Simulation summary

Crystal & Symmetry & Functional & Average volume per atom [Å³/atom] & lab value \\
\hline
tetragonal Ga2Ca2NaN2H & I4/mmm & r2SCAN & 15.4 & - \\
orthorhombic Ag2LiSb & Pmmn & r2SCAN & 18.8 & - \\
tetragonal CdCu2O4 & I4_1/amd & r2SCAN+U & 12.2 & - \\
orthorhombic SnTi3 & Cmcm & r2SCAN & 18.0 & - \\
triclinic AlBe2LiGe4S8Cl8 & P1 & r2SCAN & 26.4 & - \\
Ca4MgRu & F-43m & r2SCAN & 30.2 & - \\
hexagonal Pa7LaO19 & P-6c2 & r2SCAN & 15.8 & - \\
monoclinic As2Se3 & C2/m & HSE06+D3 & 22.3 & volume = 23.13 Å³/atom (diffraction) \\
orthorhombic ReO2 & Pbcn & LDA & 10.1 & volume = 10.41 Å³/atom (diffraction) \\
RuRh3In4 & P4/mmm & r2SCAN+rVV10 & 16.2 & - \\
monoclinic MgTe9 & C2 & r2SCAN+rVV10 & 33.4 & - \\
orthorhombic Ca4GeSi & Cmmm & r2SCAN & 35.5 & - \\